First-principles data

With GGA-PBE, we obtain for IrAgCu2 intermetallic (P3m1, #156) an electronic density of states near the Fermi level (within about 0.2 eV) of 0.687 states/eV per atom and a mean magnitude of the group velocity on the Fermi surface of 4.757 10⁵ m/s.
With PET-OMAD-S (machine-learned potential), we obtain for Ga3P2Sb (I-4m2, #119) a modulus of rigidity (Hill average) of 35.80 GPa, a Young's modulus (Voigt–Reuss–Hill average) of 90.87 GPa, an elastic stiffness c11 of 118.8 GPa, an elastic stiffness c12 of 28.17 GPa, an elastic stiffness c13 of 49.02 GPa and an elastic stiffness c33 of 99.83 GPa.
Calculations on Zr2VCN2 (P3m1, #156) with GGA-PBEsol yield an electronic density of states near the Fermi level (within about 0.2 eV) of 0.401 states/eV per atom, a modulus of rigidity (Hill average) of 167.6 GPa, a Young's modulus (Voigt–Reuss–Hill average) of 415.5 GPa, an elastic stiffness c11 of 470.5 GPa, an elastic stiffness c12 of 132.4 GPa and an elastic stiffness c13 of 183.9 GPa.
Calculations on D022 TaAl3 (-2.4% (110) biaxial strain) with PET-OMAD-S (machine-learned potential) yield a cell volume per atom of 15 A^3/atom. In experiments on unstrained TaAl3 (I4/mmm), the volume is 15.75 Å³/atom (293 K, diffraction).
Calculations on CaCu5 intermetallic (P6/mmm, #191) (lattice parameters set to YCu5 values) with AM05 yield an electronic density of states near the Fermi level (within about 0.2 eV) of 0.417 states/eV per atom.
Calculations on zinc-blende BeS (F-43m) with GGA-PBEsol yield a cell volume per atom of 14 A^3/atom.
With WC, we obtain for Cu (-0.8% (001) biaxial strain) a bulk resistivity × MFP, basal plane of 6.497 10⁻¹⁶ Ω m² and a bulk resistivity × MFP, c direction of 6.443 10⁻¹⁶ Ω m².
With r²SCAN, we obtain for ordered Cd0.5Hg0.5S (P3m1, #156) (at a pressure of 2 GPa) a calculated min. direct gap of 0.684 eV.